DFT results

formula  symmetry  system  functional  remark  result  expt.
beta-Ti3Au  Pm-3n  -  r2SCAN meta-GGA  -  volume 16 A^3/atom  volume 16.54 Å³/atom (diffraction)
WCo2  Immm  -  PBEsol+SOC  -  magnetization M 0.3 μB per atom  -
ZrSn2SSe5  P3m1  -  r2SCAN+rVV10  -  calculated band-gap energy 0.6 eV  -
GaAl5P5As  Cm  -1% (001) biaxial strain  PET-OMAD-S (machine-learned potential)  -  volume 21 A^3/atom  -
GaAl3As4  P2/m  -  GFN1-xTB (tight binding)  doubtful: it relaxed to a cell whose proportions differ from the given one's by over 8%  volume 17 A^3/atom  -
ScAu5  P4/mmm  with the lattice vectors of YAu5  DFT (PBEsol)  -  (ρλ)_c 13.78 10⁻¹⁶ Ω m²  -
GeSi10C  P3m1  -3% biaxial strain parallel to (0001), zero out-of-plane strain  MACE-MPA-0 (machine-learned potential)  -  lowest q = 0 optical phonon frequency ν_opt (minus sign if imaginary) 56.04 cm⁻¹  -
Pt5Tl  Cmmm  -  r2SCAN meta-GGA  -  heat of formation 0.0 eV per atom  -
TiTaP  Pmmn  with the lattice vectors of TiVP  DFT (PBEsol)  -  D(E) averaged from about 0.2 eV below to about 0.2 eV above EF 0.471 states/eV per atom; unscreened plasma energy averaged over polarisation directions 4.851 eV; direction-averaged ρλ 11.61 10⁻¹⁶ Ω m²  -
Na3Sr3Zn3Bi2As  Imm2  -  DFT (PBEsol)  -  volume 27 A^3/atom  -
KSePS  Cc  -  DFT (PBEsol)  -  transverse sound velocity vt of the polycrystalline aggregate 1.441 km/s; θD from the mean sound velocity 157.6 K  -
Mg3Zn2Se2Te3  Imm2  with the lattice vectors of Cd3Zn2Se2Te3  HSE06 hybrid DFT  -  calculated minimum direct energy gap 2.419 eV  -
ZnPbSSe  P-6m2  -  r2SCAN+rVV10  -  ρ_calc 7.182 g/cc; mean nearest-neighbor separation 2.756 Å; cell parameter a 3.890 Å; unit-cell edge length c 13.54 Å; Zn-site bond length averaged over the 7 nearest neighbours 2.673 Å  -
Ca2CdZnTe4  I-4  -  DFT-LDA  -  calculated band-gap energy 1.8 eV  -
SrScZn2Ga2  P-3m1  with the lattice vectors of SrYZn2Ga2  PET-OMat-S (machine-learned potential)  -  lowest q = 0 optical phonon frequency ν_opt (minus sign if imaginary) 70.66 cm⁻¹  -
WMoIrCo  Pmmm  with the lattice vectors of WMoIrPt  DFT (PBEsol)  -  lowest q = 0 optical phonon frequency ν_opt (minus sign if imaginary) 93.10 cm⁻¹  -
CaMgSe2  P4/mmm  -1.5% (100) biaxial strain  optB88-vdW  -  energy difference ΔE with respect to the unstrained lattice 4.040 meV/atom; average in-plane stress (tensile positive) -1.809 GPa  -
AuCu5Al2  I4/mmm  -  r2SCAN+SOC  -  volume 13 A^3/atom  -
K2TeBr4I2  C2/m  -  DFT (PBEsol)  -  hole effective mass (harmonic mean over directions) 1.025 m₀; VRH shear modulus G 3.30 GPa; Hill-averaged Young's modulus 8.99 GPa; isotropic Poisson ratio (VRH) 0.363; vL (polycrystal) 1.964 km/s  -
Y3ScPt4  P4/mmm  -  r2SCAN+SOC  -  heat of formation -1.3 eV per atom  -
TiCd2  P4/nmm  -  DFT (PBEsol)  doubtful  D(E) averaged from about 0.2 eV below to about 0.2 eV above EF 0.609 states/eV per atom  -
MnCu2Sb  Fm-3m  -  TM  -  magnetization M 1.0 μB per atom  -
Al2NP  Pmn21  -1% (001) biaxial strain  PET-MAD-S 1.6 (machine-learned potential)  -  mean phonon thermal conductivity κph at a temperature of 300 K 39.73 W m⁻¹ K⁻¹; average lattice thermal conductivity of the isotopically pure crystal at 300 K 39.74 W m⁻¹ K⁻¹  -
alpha-germanium nitride  -  -1.2% [11-20] uniaxial strain  r2SCAN meta-GGA  -  volume 12 A^3/atom  -
Zn2Cd4SeTe5  P3m1  -3% biaxial strain in the (0001) plane  r2SCAN meta-GGA  -  lowest q = 0 optical phonon frequency ν_opt (minus sign if imaginary) 19.31 cm⁻¹  -
In2Ga4NP4As  P1  -  HSE06 hybrid DFT  -  calculated band-gap energy 1.1 eV  -
Ba2Sr4Se3Te3  C2/m  -  r2SCAN meta-GGA  -  hole effective mass (harmonic mean over directions) 0.467 m₀; highest Γ-point phonon frequency of the simulation cell 144.3 cm⁻¹; Ba2SeTe–Sr2SeTe mixing energy (R-3m endmembers as reference) 13.52 meV/atom  -
NbCr2C2  R-3m  -  MACE-MPA-0 (machine-learned potential)  -  elastic stiffness c44 61.61 GPa; isotropic Poisson ratio (VRH) 0.315; vL (polycrystal) 7.332 km/s; transverse sound velocity vt of the polycrystalline aggregate 3.812 km/s; θD from the mean sound velocity 580.3 K  -
BiO2 (bismuth dioxide)  C2/c  -  HISS  -  calculated minimum direct energy gap 3.317 eV  optical gap 2.0 eV (at an unstated temperature)
Ca3Cu2  Immm  -  HSE06 hybrid DFT  -  heat of formation 0.0 eV per atom  -
YCuGa5  P4/mmm  -  HSE06 hybrid DFT  -  lowest q = 0 optical phonon frequency ν_opt (minus sign if imaginary) 69.32 cm⁻¹  -
CdAt2  R-3m  pressure: 0.5 GPa  optB88-vdW  without LO-TO splitting  top zone-centre optical mode 120 cm⁻¹  -